DFT results

Crystal; Symmetry; System; Functional; Remark; Result; measured
TiNi2Rh; P4/mmm, no. 123; -; r2SCAN; -; "G-modulus 114 GPa; elastic modulus 292 GPa"; -
Ba2DyBiO6; Fm-3m, no. 225; -; HSE06; 4f levels left out; theoretical bandgap energy 3.92 eV; -
MgCu2-type YFe2; -; -; r2SCAN; -; "maximum local moment m_max 2.58 μ_B; net magnetization 0.86 T; absolute DOS spin polarization at E_F 75 %; energy gain of the FM state over the most stable alternative spin configuration 81 meV per magnetic atom"; ordered moment 1.77 μB (MgCu2 type, for Fe), saturation moment per atom 0.97 μB
Cs2PdSb2; Cmcm, no. 63; -; PBE; -; "D_calc 4.97 g/cm3; cohesive energy per atom 2.62 eV/atom"; -
Ta3Co2SiC; Fd-3m, no. 227; -; r2SCAN; -; "D_calc 13.00 g/cm3; formation energy ΔE_cp relative to the most competing phases 15 meV per atom; cohesive energy per atom 7.09 eV/atom; DOS at the Fermi level 0.49 per eV per atom"; -
Ba3ZrSe5; P63/mcm, no. 193; -; r²SCAN+rVV10; -; heat of formation -2.06 eV/atom; -
HgSO4 (mercuric sulfate); Pmn21, no. 31; -; r2SCAN; -; theoretical bandgap energy 1.99 eV; band gap 4.13 eV (298 K, UV-Vis-NIR transmittance)
SrCaSn; P-62m, no. 189; -; HSE06; -; theoretical direct band gap 0.31 eV; -
TaV2Re3; P4/mmm, no. 123; NM calculation; r2SCAN; -; incompressibility 299 GPa; -
beta-nickel oxide hydroxide; C2/m, no. 12; -; r²SCAN+U; -; magnetic moment 0.00 μB/atom; -
CoPt2Hf3Se12; P-31m, no. 162; -; r²SCAN+rVV10; -; heat of formation -0.95 eV/atom; -
NaSiB3; R-3m, no. 166; -; r2SCAN; -; "D_calc 2.35 g/cm3; formation energy ΔE_cp relative to the most competing phases -65 meV per atom; cohesive energy per atom 5.02 eV/atom"; -
Cs2PdP2; Cmcm, no. 63; -; HSE06; -; theoretical direct band gap 1.93 eV; -
PON (phosphorus oxynitride); R32, no. 155; -; r2SCAN; -; "D_calc 2.39 g/cm3; formation energy ΔE_cp relative to the most competing phases 53 meV per atom; cohesive energy per atom 4.90 eV/atom"; -
Li2GeTeO6; R3, no. 146; -; r2SCAN; -; incompressibility 92 GPa; -
MgIn; Pmma, no. 51; NM calculation; r2SCAN; -; mean atomic volume 22.8 A^3/atom; MgIn (P4/mmm): volume 23.03 Å³/atom (diffraction)
CaMg(CO3)2; R32; -; r2SCAN; -; "D_calc 2.81 g/cm3; cohesive energy per atom 5.89 eV/atom"; CaMg(CO3)2 (dolomite, R-3): density 2.85 g/cm³ (specific gravity)
Ce2Mn2Cu15; R-3m, no. 166; -; PBE; -; "maximum local moment m_max 3.21 μ_B; net magnetization 0.00 T; absolute DOS spin polarization at E_F 0.0 %"; -
Ti3Ni; Pm-3n; -; PBE; -; theoretical bandgap energy 0.00 eV; -
BaCd2Sn2; I4/mmm, no. 139; -; r2SCAN; -; "formation energy ΔE_cp relative to the most competing phases 5 meV per atom; DOS at the Fermi level 0.19 per eV per atom"; -
ZrSnCl6; R-3, no. 148; -; r2SCAN; -; "D_calc 3.13 g/cm3; formation energy ΔE_cp relative to the most competing phases 20 meV per atom; cohesive energy per atom 3.82 eV/atom"; -
Sn2(BO3)Cl; P321, no. 150; -; PBE; -; magnetic moment 0.00 μB/atom; -
Sr2Sb2O2Se3; C2/c, no. 15; NM calculation; r2SCAN; -; heat of formation -1.68 eV/atom; -
CsAg(NO3)2; C2/m, no. 12; -; r²SCAN+rVV10; -; mean atomic volume 14.9 A^3/atom; -